formula, symmetry, system, method, result, lab value
B2P3, "Pm, no. 6", -, HSE06 hybrid DFT, calculated min. direct gap 1.86 eV, -
Na2MgFeH6, "P-3m1, no. 164", -, HSE06 hybrid DFT, calculated min. direct gap 3.42 eV, -
BeV2N4, "I-4, no. 82", without spin polarization, r2SCAN meta-GGA, calculated min. direct gap 1.24 eV, -
Tl2BaO4, "Pnma, no. 62", -, r2SCAN meta-GGA, calculated min. direct gap 0.70 eV, -
Be4OI6, "R3, no. 146", -, r²SCAN+rVV10, calculated min. direct gap 4.16 eV, -
Ga3AlO6, "Cm, no. 8", -, r²SCANh, calculated min. direct gap 4.52 eV; ρ 5.47 g/cc; decomposition energy (negative if stable) 5 meV per atom, "Al0.5Ga1.5O3 (alloy, monoclinic beta, C2/m): band gap = 5.15 eV (film, XPS energy loss onset)"
CuCoF6, "P312, no. 149", -, HSE06 hybrid DFT, calculated min. direct gap 3.37 eV; ρ 4.47 g/cc, -
BaFeF4, "Cmc21, no. 36", -, r²SCAN+U, calculated min. direct gap 3.35 eV, -
Li2SrSiS4, "I-42m, no. 121", -, HSEsol, calculated min. direct gap 3.63 eV; ρ 2.70 g/cc; decomposition energy (negative if stable) -31 meV per atom, "band gap = 3.94 eV (powder, 295 K, diffuse reflectance), density = 2.661 g/cm³ (tetragonal, X-ray density)"
CsLu2AuO4, "P-6m2, no. 187", -, HSE06 hybrid DFT, calculated min. direct gap 3.10 eV; calculated Eg (with SOC) 2.86 eV; ρ 9.21 g/cc; decomposition energy (negative if stable) 129 meV per atom, -
Mn2V3O8, "C2/m, no. 12", -, r2SCAN meta-GGA, calculated min. direct gap 0.42 eV, -
K2SnAs2S6, "P-3, no. 147", -, HSE06 hybrid DFT, calculated min. direct gap 2.23 eV, -
Ca3NF3, "Pm-3m, no. 221", -, HSE06 hybrid DFT, calculated min. direct gap 3.40 eV, -
CsAuS3, "P21/m, no. 11", -, HSE06 hybrid DFT, calculated min. direct gap 2.60 eV, -
Zn2GaZr2N5, "R3m, no. 160", -, HSE06 hybrid DFT, calculated min. direct gap 3.52 eV, -
K2SnBr6, "P21/c, no. 14", -, HSE06 hybrid DFT, calculated min. direct gap 2.82 eV, -